{"formula": "P2SeS2", "sg": "I2_12_12_1", "case": "no spin", "xc": "DFT (r2SCAN)", "volume [Å³/atom]": 39.8}
{"formula": "3R-tungsten diselenide", "xc": "hybrid DFT (HSE06)", "theoretical least direct gap [eV]": 2.03, "experiment": "WSe2 (P63/mmc): smallest direct gap = 1.62 eV (spectroscopic ellipsometry)"}
{"formula": "2H-niobium disulphide", "xc": "r2SCAN+rVV10", "volume [Å³/atom]": 19.6}
{"formula": "TaOs3SiB", "sg": "P-62m", "case": "compare: mixture", "xc": "PBE against the same mixture", "energy in PBE above the mixture of its competing phases [meV per atom]": 48}
{"formula": "AgMn2FeSe4", "sg": "I-42m", "xc": "hybrid DFT (HSE06)", "theoretical least direct gap [eV]": 2.02}
{"formula": "CsCu2VTe4", "sg": "Ama2", "xc": "DFT (PBE)", "magnetic moment [μB/atom]": 0.00}
{"formula": "Li10Ge5IrO18", "sg": "P2/c", "xc": "DFT (r2SCAN)", "density [g/cm³]": 4.93, "energy above competing phases [meV/atom]": 31, "cohesive energy [eV/atom]": 4.68, "states at Fermi level [per eV per atom]": 0.05}
{"formula": "SrZr2N2Br4", "sg": "P2_1/m", "xc": "r2SCAN+rVV10", "magnetic moment [μB/atom]": 0.00}
{"formula": "Hf2ReFe", "sg": "Fm-3m", "xc": "DFT (r2SCAN)", "magnetic moment [μB/atom]": 0.00}
{"formula": "Dy2PtAl6Si4", "sg": "R-3m", "xc": "DFT (PBE)", "formation energy [eV/atom]": -0.52}
{"formula": "lithium tetrafluoroberyllate (Li2BeF4)", "sg": "Fd-3m", "xc": "hybrid DFT (HSE06)", "theoretical band gap [eV]": 11.60}
{"formula": "HfTiO2", "sg": "P-6", "xc": "DFT (r2SCAN)", "magnetic moment [μB/atom]": 0.00}
{"formula": "AgCuS", "sg": "Pnma", "xc": "DFT (PBEsol)", "density [g/cm³]": 6.62, "experiment": "AgCuS (stromeyerite, Cmcm): density = 6.26 g/cm³ (from X-ray cell)"}
{"formula": "ReTeS", "sg": "F-43m", "xc": "DFT (PBE)", "formation energy [eV/atom]": -0.38}
{"formula": "α-iron(II) sulfate", "sg": "Cmcm", "xc": "PBE0", "band gap by PBE0 [eV]": 4.76}
{"formula": "La4Sb3", "sg": "I-43d", "xc": "DFT (r2SCAN)", "volume [Å³/atom]": 32.8, "experiment": "volume = 31.89 Å³/atom (diffraction)"}
{"formula": "TaI2Cl3", "sg": "Pmmn", "xc": "hybrid DFT (HSE06)", "theoretical band gap [eV]": 2.95}
{"formula": "UO2Cl2", "sg": "C2/m", "xc": "r2SCAN+U", "energy above competing phases [meV/atom]": 30}
{"formula": "Ba2Sn2TeSe3", "sg": "Pc", "xc": "HSE06+D3", "magnetic moment [μB/atom]": 0.00}
{"formula": "Ba2NiH5", "sg": "Pmn21", "xc": "a test of r2SCAN's magnetic order (no splitting calculated)", "mean altermagnetic splitting in HSE06 [eV]": 0.000}
{"formula": "ReOs3Si3As", "sg": "R3", "xc": "r2SCAN+rVV10", "volume [Å³/atom]": 14.0}
{"formula": "Sm3Tl5", "sg": "Cmcm", "xc": "DFT (PBEsol)", "volume [Å³/atom]": 26.7}
{"formula": "Cs2CuVCl6", "sg": "P-3m1", "xc": "r2SCAN+U+rVV10", "remark": "the magnetic order is undecided", "magnetic moment [μB/atom]": 0.20}
{"formula": "KBa2CoO5", "sg": "P-1", "xc": "r2SCAN+U", "formation energy [eV/atom]": -1.95}
{"formula": "Zr5Si3B", "sg": "P6_3/mcm", "xc": "DFT (PBE)", "magnetic moment [μB/atom]": 0.00}
{"formula": "CsB2F7", "sg": "Pc", "xc": "r2SCAN0", "theoretical least direct gap [eV]": 11.64, "density [g/cm³]": 2.86, "energy above competing phases [meV/atom]": -5}
{"formula": "NaPrTc2O6", "sg": "R32", "xc": "DFT (r2SCAN)", "remark": "4f moments left out", "magnetic moment [μB/atom]": 0.00}
{"formula": "MnFeNiPt2", "sg": "Cm", "xc": "DFT (r2SCAN)", "density [g/cm³]": 13.51, "energy above competing phases [meV/atom]": 135, "cohesive energy [eV/atom]": 5.12, "states at Fermi level [per eV per atom]": 0.52}
{"formula": "Rb2LiVO4", "sg": "Cmc2_1", "xc": "DFT (r2SCAN)", "theoretical band gap [eV]": 4.38, "experiment": "band gap = 3.8 eV (orthorhombic Cmc21, powder, UV-vis-NIR diffuse reflectance)"}
{"formula": "barium rhodate (BaRhO3)", "sg": "Pm-3m", "xc": "DFT (r2SCAN)", "states at Fermi level [per eV per atom]": 0.67}
{"formula": "TiNbSi", "sg": "I4/mmm", "xc": "DFT (r2SCAN)", "remark": "the magnetic order is undecided", "magnetic moment [μB/atom]": 0.16}
{"formula": "Ni2In3Sn", "sg": "Fmm2", "xc": "DFT (r2SCAN)", "magnetic moment [μB/atom]": 0.00}